Simulation summary

Compound & Space group & Case & Theory & Volume [Å³ per atom] & expt. \\
\hline
Na1 O4 Re1 & #141 & - & r²SCAN & 15.4 & - \\
Bi1 Cs2 I6 Tl1 & #148 & - & r²SCAN+rVV10 & 48.2 & - \\
NaLiGa2Te4 & C2/c & - & r²SCAN+rVV10 & 29.9 & - \\
Al1 Cs3 Ge2 O7 & #15 & - & r²SCAN+rVV10 & 19.2 & volume 19.47 Å³/atom (diffraction) \\
Ge1 La1 Si1 & #119 & - & r²SCAN & 23.0 & - \\
CaLaTc4Si4 & P4/mmm & - & r²SCAN & 17.9 & - \\
O3 Se1 Sr1 & #11 & - & r²SCAN+rVV10 & 15.0 & volume 15.29 Å³/atom (295 K, diffraction) \\
C2 Ta1 W1 & #194 & - & r²SCAN & 10.7 & - \\
Fe3 Li1 Ni1 P12 & #148 & - & r²SCAN & 13.7 & - \\
O6 Sb1 Sc1 Zn2 & #146 & - & r²SCAN & 11.1 & - \\
F4 Li1 O1 Ta1 & #82 & - & r²SCAN & 13.3 & - \\
K2 O2 Pb1 & #2 & - & r²SCAN & 22.5 & - \\
Au1 Li1 Na1 & #62 & - & GGA-PBE & 21.2 & - \\
Ag1 Br1 & #194 & - & r²SCAN & 24.4 & Ag1 Br1 (Fm-3m): volume 24.04 Å³/atom (diffraction) \\
KCrSnS4 & P2/m & - & r²SCAN & 24.9 & - \\
Al2 N9 Ti8 & #156 & spin polarization neglected & r²SCAN & 10.1 & - \\
K1 O10 Sn2 Ta3 & #123 & - & r²SCAN & 14.6 & - \\
La3RuIr2Sn3 & P-62m & - & r²SCAN & 23.1 & - \\
LiAs3O4Cl2 & P1 & - & r²SCAN+rVV10 & 16.0 & - \\
Au3 Th1 & #194 & - & r²SCAN & 21.9 & - \\
Mo1 Rb2 Se4 & #62 & - & r²SCAN+rVV10 & 32.6 & - \\
PtIn2 & Fm-3m & - & r²SCAN & 21.9 & volume 21.48 Å³/atom (diffraction) \\
SmMgCuAs2 & P3m1 & - & r²SCAN & 21.1 & - \\
WSi2As2P2 & R3m & - & r²SCAN+rVV10 & 19.9 & - \\